| compound | space group | case | theory | remark | calculated minimum direct band gap [eV] | lab value |
|---|---|---|---|---|---|---|
| Sr2BiTaO6 | No. 25 | - | hybrid DFT (HSE06) | - | 3.170 | - |
| MgZn2O3 | P-3m1 | - | DFT-PBE | - | 1.703 | MgZn2O3 (alloy, P63mc): band gap = 3.99 eV (film, optical transmission) |
| GeBi2Te4 | - | sheet, uniaxially strained by +1% along a shortest lattice vector | hybrid DFT (HSE06) | - | 1.467 | - |
| LaIn2N3 | No. 164 | - | DFT-PBE | - | 0.778 | - |
| CuBiSbCl | No. 156 | 1 GPa | DFT (LDA) | - | 0.677 | - |
| Na2BiSbO6 | R3 | +1% biaxial strain in the (0001) plane | DFT (r2SCAN) | - | 2.119 | - |
| SnSiO4 | P21 | - | DFT (r2SCAN) | - | 3.605 | - |
| Cd3Se2Te | No. 36 | -3.6% uniaxial strain parallel to [100] | DFT-PBEsol | - | 0.444 | - |
| ZrGe3O8 | No. 21 | constrained to the ZrTi3O8 lattice | DFT (r2SCAN) | - | 2.399 | - |
| wurtzite InP | - | - | hybrid DFT (HSE06) | - | 1.121 | InP (P63mc): band gap = 1.42 eV (nanostructure, 300 K, photoluminescence) |
| InGaAs2 | No. 115 | constrained to the InGaP2 lattice | DFT-PBE | - | 0.339 | unstrained Ga0.5In0.5As (alloy, F-43m): band gap = 0.75 eV |
| Zr3Si3N8 | No. 174 | constrained to the Ge3Si3N8 lattice | DFT-PBEsol | - | 1.187 | - |
| SiGe | R3m | - | DFT-PBE | - | 0.528 | - |
| Sn3Ge2SiN8 | Pm | -1% biaxial strain in the (001) plane | PBE0@PBE | - | 3.102 | - |
| WMo3Se2Te6 | Imm2 | +0.75% shear strain between [001] and [100] | PBE0 | doubtful: the k-points may have missed a band edge, or a crossing of bands | 1.697 | - |
| tetragonal BaTiO3 | P4mm | +3.6% shear strain between [110] and [001] | PBE0 | doubtful: the cells may differ in a second way, such as a distortion that only some of them made, so their differences needn't come from the stated change | 4.737 | unstrained BaTiO3 (P4mm): smallest direct gap = 3.05 eV (298 K, optical absorption) |
| chalcopyrite LiGaTe2 | - | - | MS2 | - | 1.991 | band gap = 2.31 eV (chalcopyrite) |
| wurtzite MgO | No. 186 | - | PW91 | - | 3.154 | MgO (Fm-3m): band gap = 7.6 eV |
| K2CaC2O6 | No. 166 | (10-10)-plane biaxial strain: -3%, cell clamped out of plane | PBE0@PBE | - | 7.492 | - |
| alpha-cristobalite-like CO2 | - | +0.5% uniaxial strain parallel to [001] | DFT-PBE | - | 6.678 | - |
| GeSi3 | P3m1 | - | hybrid DFT (HSE06) | - | 1.390 | - |
| Cd2PbSe3 | No. 119 | - | hybrid DFT (HSE06) | - | 1.602 | - |
| Mg3CdGe2Si2N8 | No. 1 | - | DFT-PBE | - | 2.632 | - |
| β-SrBr2 | Fm-3m | - | HSE06@PBE | - | 5.611 | - |
| GeC5Si2 | No. 8 | +2% strain along the [100] axis, no transverse cell relaxation | DFT (r2SCAN) | - | 1.943 | - |
| ScInN2 | P4/mmm | -1% uniaxial strain along [110] | GW (G0W0 from PBE) | - | 1.514 | - |
| wurtzite CdS | No. 186 | +1.2% biaxial strain parallel to (11-20) | HSE06@PBE | - | 2.011 | unstrained CdS (P63mc): band gap = 2.5 eV |
| B8N7As | No. 42 | - | rev-vdW-DF2 | - | 2.069 | - |
| Sc3AlO6 | Cm | -0.8% uniaxial strain along [010] | DFT-PBE | - | 3.767 | - |
| InAlPAs | No. 160 | - | DFT (r2SCAN) | - | 1.323 | - |
| HfSnS2Se2 | No. 156 | -0.75% uniaxial strain parallel to [11-20] | mBJ | - | 1.993 | - |
| MgZnGa4O8 | F-43m | - | HSE06@PBE | - | 4.382 | Zn0.5Mg0.5Ga2O4 (alloy, spinel, Fd-3m): band gap = 4.75 eV (single crystal) |